First-principles data

crystal & symmetry & system & functional & volume [Å³/atom] & expt. \\
\hline
Fe (iron) & Fm-3m & +3% (110) biaxial strain & DFT (PBE) & 10.9 & unstrained Fe (Fm-3m): volume 11.58 Å³/atom (diffraction) \\